Computed values

When ordered Sn0.5Ge0.25Si0.25 [No. 160] is calculated with SevenNet-l3i5 (machine-learned potential), the elastic stiffness coefficient c44 is 18.87 GPa, the ν_VRH is 0.352, the Vickers hardness (empirical model) is 2.765 GPa, the longitudinal sound speed in the polycrystalline material is 4.014 km/s, the isotropic aggregate VS is 1.916 km/s and the Debye temperature derived from elastic moduli is 210.9 K.
When CoNiSi4 [No. 141] (+0.8% uniaxial strain along [110]) is calculated with rSCAN, the computed electronic band gap is 0.00 eV.
When VSnS3Se [No. 156] (+2.4% shear strain between [11-20] and [1-100]) is calculated with PBE+D3(BJ) (remark: doubtful: the average over energy may be far from the value at the Fermi level itself, and can even change the other way), the density of states N(E) averaged over approximately EF ± 0.2 eV is 0.261 states/eV per atom.
We ran DFT (LDA) on CdZnSSe [P3m1] and found that its effective mass of electrons is 0.08 mₑ.
We ran DFT-PBEsol on CuBiPCl [No. 31] and found that its Hill shear modulus is 19.63 GPa, its aggregate Young's modulus Y (VRH) is 51.57 GPa, its ν_VRH is 0.314, its longitudinal sound speed in the polycrystalline material is 3.366 km/s and its isotropic aggregate VS is 1.754 km/s.
When NiCo3 [No. 221] is calculated with DFT (LDA), the computed electronic band gap is 0.00 eV.
When a sheet of NiCl2 (-1.2% biaxial strain in its plane) is calculated with DFT-HSE06, the ionization energy is 7.81 eV.
When HfGeO4 (hafnium germanate) [No. 115] (at 5 GPa) is calculated with DFT-PBE, the volume is 10.5 Å³ per atom. Experimentally, HfGeO4 (I41/a) at ambient pressure has a volume of 10.34 Å³/atom (diffraction).
We ran DFT-PBEsol on ceria (CeO2) [Fm-3m] and found that its volume is 13.2 Å³ per atom. Measurements on it find a volume of 13.20 Å³/atom (diffraction).
When Ti5V2C2N5 [No. 160] is calculated with DFT-r2SCAN, the density of states N(E) averaged over approximately EF ± 0.4 eV is 0.435 states/eV per atom.
We ran PBEsol+D3 on ZnO [F-43m] and found that its volume is 11.7 Å³ per atom. Experiment gives ZnO (P63mc) a volume of 11.80 Å³/atom (diffraction).
We ran PET-OMat-S (machine-learned potential) on NiSi (nickel monosilicide) [No. 59] and found that its heat of formation is -0.45 eV per atom. As measured, NiSi (Pnma) has a formation enthalpy of -89.6 kJ/mol (298 K).
When InGaAl2O6 [Cm] (+1.5% uniaxial strain along [001], other dimensions held) is calculated with DFT (LDA) (remark: doubtful), the directionally averaged hole effective mass (harmonic mean) is 1.101 mₑ.
When HfZr2VN4 [No. 99] (-1% biaxial strain in the (001) plane) is calculated with DFT-PBE, the a-axis lattice constant is 3.160 Å, the lattice constant c is 9.010 Å, the D_calc is 8.637 g/cm³, the nearest-neighbor distance averaged over all atoms is 2.174 Å, the shortest Zr–neighbor distance in the first coordination shell is 2.159 Å and the largest Zr–ligand distance in the first coordination shell is 2.401 Å.
When TaMoN [No. 129] is calculated with AM05 (remark: doubtful: it includes the strain energy of another functional's geometry), the heat of formation is -0.97 eV per atom.
We ran DFT-r2SCAN on MgY2O4 [No. 139] (at 8 GPa) and found that its volume is 11.4 Å³ per atom.
When LiAg [Pm-3m] (on the lattice of LiPt) is calculated with DFT-PBE, the computed electronic band gap is 0.00 eV.
When CsPbClBr2 [No. 123] is calculated with DFT-HSE06, the computed electronic band gap is 2.47 eV. Experiment gives CsPbClBr2 (phase not stated) a band gap of 2.57 eV (polycrystal).
When ScTaO4 (scandium tantalate) [No. 4] is calculated with MACE-MPA-0 (machine-learned potential) (remark: without LO-TO splitting), the maximum zone-center phonon frequency (no LO-TO splitting) is 792 cm^-1.
We ran SevenNet-l3i5 (machine-learned potential) on ordered Ge0.5Si0.5O2 [No. 4] (+3% uniaxial strain along [100]) and found that its volume is 16.0 Å³ per atom.
We ran DFT-PBE on a two-dimensional crystal of AgP2BiSe6 (remark: without LO-TO splitting) and found that its maximum zone-center phonon frequency (no LO-TO splitting) is 437 cm^-1.
We ran DFT-r2SCAN on Ru2PtNi [No. 99] (+2.4% biaxial strain in the (001) plane) and found that its volume is 13.5 Å³ per atom.
We ran DFT-PBE on Li8VO6 [No. 148] (-2% biaxial strain in the (0001) plane) and found that its largest on-site spin moment is 0.962 Bohr magnetons, its strain-induced change in total energy is 5.344 meV per atom and its mean biaxial stress (tension positive) is -4.881 GPa.
We ran PET-OMat-S (machine-learned potential) on Co2PtPd [No. 65] (+1% uniaxial strain along [001]) and found that its volume is 13.4 Å³ per atom.
When RbCdScN2 [No. 115] (on the lattice of RbMgScN2) is calculated with DFT-PBE, the nearest-neighbor distance averaged over all atoms is 2.379 Å and the mean distance between the cadmium site and the 4 closest atoms is 2.221 Å.
We ran DFT (LDA) on ScGa2PO7 [No. 8] (remark: doubtful) and found that its directionally averaged hole effective mass (harmonic mean) is 5.046 mₑ.
When CuS [P42/mmc] (+0.8% uniaxial strain along [100]) is calculated with optB88-vdW, the volume is 18.7 Å³ per atom. Experimentally, unstrained CuS (P63/mmc) has a volume of 17.04 Å³/atom (diffraction).
When PbGe2C [P3m1] (-3% biaxial strain in the (0001) plane) is calculated with rev-vdW-DF2 (remark: doubtful), the strain-induced change in total energy is 24.96 meV per atom.
When Y2HfTiO7 [No. 8] is calculated with PET-OMAD-S (machine-learned potential), the volume is 15.3 Å³ per atom.
We ran DFT-PBEsol on ordered In0.5Ga0.5As0.5Sb0.5 [No. 6] (-1.5% biaxial strain in the (010) plane) and found that its volume is 27.9 Å³ per atom.
We ran DFT-PBE on tetragonal perovskite PTO (-0.8% uniaxial strain along [001]) and found that its volume is 14.0 Å³ per atom. When unstrained PbTiO3 (P4mm) is measured, the volume is 12.62 Å³/atom (298 K, diffraction).
When anatase TiO2 [I41/amd] is calculated with DFT-PBEsol, the elastic stiffness coefficient c33 is 192.1 GPa, the elastic stiffness coefficient c44 is 45.76 GPa, the ν_VRH is 0.363, the longitudinal sound speed in the polycrystalline material is 8.277 km/s, the isotropic aggregate VS is 3.837 km/s and the Debye temperature derived from elastic moduli is 572.6 K. When TiO2 (rutile, P42/mnm) is measured, the Poisson's ratio is 0.27 (isotropic average), the longitudinal speed of sound is 9.2 km/s (single crystal, 298 K, Hill average from single-crystal constants, Brillouin scattering) and the transverse speed of sound is 5.138 km/s (single crystal, 298 K, Hill average from single-crystal constants, ultrasonic pulse). When TiO2 (tetragonal) is measured, the Debye temperature is 758 K (4 K).